Task: estimate the r2SCAN result for NdFe₁₂B₆ (R3̄m) (remark: 4f moments left out).
Answer: magnetic moment 1.4 μB per atom
When NdFe12B6 (R-3m) is measured, the saturation moment per atom is 1.03 μB (SrNi12B6 type, 4.2 K, metastable compound).

Task: estimate the r2SCAN result for α-ThC2 (C2/c).
Answer: magnetic moment 0.0 μB per atom

Q: What does r2SCAN give for Sr₃CdS₄ (102) (Pmmm)?
A: The ionization energy is 4.8 eV.

Task: estimate the r2SCAN result for C₂H₆TeI₂ (C2/c).
Answer: volume 20 Å³ per atom
When it is measured, the volume is 18.22 Å³/atom (120 K, diffraction).

Q: What does diffusion Monte Carlo on cohesion (with LDA's fixed nodes, against r2SCAN+rVV10) give for SrCa₂P₂ (P3̄m1)?
A: The correction by diffusion Monte Carlo to the cohesive energy is -0.32 eV per atom.

Q: What does r2SCAN give for Sb3O4F (P21/c)?
A: The density is 5.36 g/cm³, the energy above competing phases is -6 meV/atom and the cohesive energy is 4.09 eV/atom.

Task: estimate the r2SCAN+rVV10 result for AlP₃O₉ (Cc).
Answer: magnetic moment 0.0 μB per atom

Task: estimate the r2SCAN+U result for Sc₄V₂O₉ (P3̄c1).
Answer: density 4.21 g/cm³ and energy above competing phases 48 meV/atom